Computed values

crystal & symmetry & functional & remark & result & expt. \\
\hline
cubic rubidium silver molybdenum iodide (Rb$_{2}$AgMoI$_{6}$) & Fm$\bar{3}$m & HSE06 & - & magnetic moment per atom 0.00 μ_B/atom & - \\
B5P3S3 & Pmm2 & r²SCAN & - & E$_{f}$ -0.44 eV atom⁻¹ & - \\
KZn(BH4)3 & R3 & r²SCAN & - & magnetic moment per atom 0.00 μ_B/atom & - \\
N2S4O4 & P1 & PBE+D3 & - & E$_{f}$ -0.29 eV atom⁻¹ & - \\
La2YMn3O9 & Pnma & r2SCAN+U & the magnetic order is undecided & magnetic moment per atom 0.80 μ_B/atom & - \\
ScAcS3 & Pnma & r2SCAN+rVV10 & - & computed energy band gap 2.14 eV & - \\
monoclinic potassium metathioborate & C2/m & r2SCAN+rVV10 & - & computed energy band gap 2.59 eV & - \\
hexagonal cerium titanium boride (CeTiB$_{4}$) & P6/mmm & r²SCAN & - & density 6.20 g/cc; cohesive energy 6.40 eV atom⁻¹; total density of states (TDOS) at E$_{F}$ 0.394 per eV per atom & - \\
orthorhombic lanthanum vanadium trioxide & Pnma & PBE & - & V/N 12.1 Å3/atom & volume = 12.08 Å³/atom (diffraction) \\
monoclinic Cr$_{3}$VCl$_{2}$F$_{6}$ & C2/m & r2SCAN+rVV10 & - & E$_{f}$ -2.35 eV atom⁻¹ & - \\
triclinic CsTl$_{2}$SbF$_{6}$ & P$\bar{1}$ & r2SCAN+rVV10 & - & density 6.40 g/cc; energy above the lowest-energy combination of other phases 39 meV/atom; cohesive energy 3.76 eV atom⁻¹ & - \\
monoclinic barium chromium ruthenium arsenide (Ba$_{2}$Cr$_{3}$RuAs$_{4}$) & C2/m & r²SCAN & - & density 6.14 g/cc; cohesive energy 3.95 eV atom⁻¹; total density of states (TDOS) at E$_{F}$ 0.33 per eV per atom & - \\
CaTi3O5 & Cmcm & r²SCAN & - & V/N 10.6 Å3/atom & - \\
monoclinic potassium sodium zinc oxide (KNaZnO$_{2}$) & C2/c & r²SCAN & - & E$_{f}$ -1.52 eV atom⁻¹ & - \\
KPbBrF2 & I4mm & HSE06 & - & computed smallest direct gap 4.81 eV & - \\
orthorhombic zirconium cobalt germanide (ZrCoGe) & Pnma & r²SCAN & - & E$_{f}$ -0.68 eV atom⁻¹ & - \\